Computed values

crystal, symmetry, system, theory, remark, magnetization M [μ_B/atom], experiment
AgInMn2O6, C2/c, -, DFT (r2SCAN), -, 0.0, -
alpha-Fe, -, -, revPBE, -, 2.1, "saturation moment per atom 2.216 μB (α, bcc)"
rubidium potassium manganese oxide (Rb2KMn2O4), Cmcm, -, PBE+U, -, 0.8, -
H4CoO2Cl2, C2/m, -, HSE03, -, 0.3, "saturation moment per atom 0.3333 μB (in a saturating field, 4 K, magnetization)"
TaVN2, P4/mmm, -, DFT-PBEsol, -, 0.2, -
cesium chromium chloride (Cs2CrCl4), I4/mmm, ε_biax = +1% in the (001) plane, DFT-PBE, -, 0.6, -
intermetallic LuVHg, Fmm2, -, vdW-DF-cx, -, 0.0, -
chromium vanadium selenide (CrVSe4), Imma, P = 2 GPa, DFT (r2SCAN), -, 0.6, -
intermetallic RhCo2Ni, Pmm2, -, DFT-PBEsol, -, 1.2, -
tungsten vanadium sulfide (WVS4), P-3m1, -, DFT (r2SCAN), -, 0.2, -
Mn3SnP4O16, Pm, -, PBE+U, -, 0.5, -
lithium manganese nitride (Li2MnN2), P-3m1, -, hybrid DFT (HSE06), -, 0.6, -
strontium iron oxide (Sr3Fe2O5), Immm, ε_biax = +0.5% in the (001) plane, DFT-PBEsol, doubtful, 0.5, -
chromium vanadium oxide (CrVO4), Pmn21, in the CrNbO4 lattice, DFT-PBEsol, -, 0.5, -
lanthanum chromium germanide (LaCrGe3), P63/mmc, ε_biax = +1.5% in the (10-10) plane, DFT (LDA), -, 0.2, "unstrained LaCrGe3 (hexagonal, P63/mmc): saturation moment per atom 0.25 μB"
MnZnTe2, R-3m, -, DFT-PBEsol, -, 0.9, -
YbCrMnBi2, P3m1, -, DFT-PBE, 4f moments left out, 0.1, -
intermetallic MnFePtCo9, P3m1, ε_biax = -1% in the (0001) plane, DFT-PBE, -, 1.7, -
CoCuAl, F-43m, +1.5% biaxial strain in the (111) plane, DFT-PBEsol, -, 0.2, -
strontium zirconium ruthenium oxide (Sr2ZrRuO6), C2/m, "ε_[100] = +2%, uniaxial", DFT-PBE, -, 0.2, -
B2 HfCo, -, -, DFT (r2SCAN), not the ground state, 0.5, -
FePtPdNi, Pmmm, at 8 GPa, WC, -, 1.2, -
lanthanum titanium iron oxide (La2TiFeO6), P4/mmm, in the La2TiScO6 lattice, DFT (LDA), -, 0.2, -
TiBiFe2O6, R3, at 3 GPa, hybrid DFT (HSE06), not the ground state, 0.9, -
intermetallic TiNiAl2, I4/mmm, "uniaxial [001] strain of +4.5%, laterally clamped", DFT-PBEsol, -, 0.0, -
intermetallic MnFeCo, I4mm, -, DFT-PBE, doubtful, 0.5, -
chromium tantalum niobium carbide (CrTaNbC3), P3m1, -, DFT-PBE, -, 0.3, -
intermetallic RhCo, P-6m2, ε_biax = -2% in the (0001) plane, DFT-PBEsol, -, 1.2, -
intermetallic MnPtNi6, Fm-3m, "ε_[001] = +2.25%, uniaxial", DFT-PBEsol, -, 0.9, -
lanthanum cobalt titanium oxide (La2CoTiO6), Fm-3m, -, DFT-PBEsol, not the ground state, 0.3, -
intermetallic CoAuCu, P3m1, -, PW91, -, 0.0, -
FePd2, P-3m1, -, PW91, -, 1.2, -